Computed values

crystal	symmetry	case	functional	result	measured
beta-SbO2	-	uniaxial strain ∥ [100]: +3%	HSE06@PBE	computed Eg (direct) 3.260 eV	unstrained SbO2 (Pna21): band gap = 3.26 eV (powder, UV-vis absorption at room temperature)
Ag2InTaO5	P4mm	-	GGA-PBE	volume 15.0 Å3/atom	-
PdCoGe2	Pmm2	-	GGA-PBEsol	DOS at EF 0.633 states/eV per atom; Fermi velocity averaged over the Fermi surface 2.971 10⁵ m/s; spin polarization P close to the Fermi level -51.84 %; largest on-site spin moment 0.272 μB	-
Ga4P3As	P-4m2	ε_biax = -2.4% in the (001) plane, all other strains zero	LDA	strain energy Es 15.31 meV/atom; avg. in-plane stress (+ = tension) -5.214 GPa	-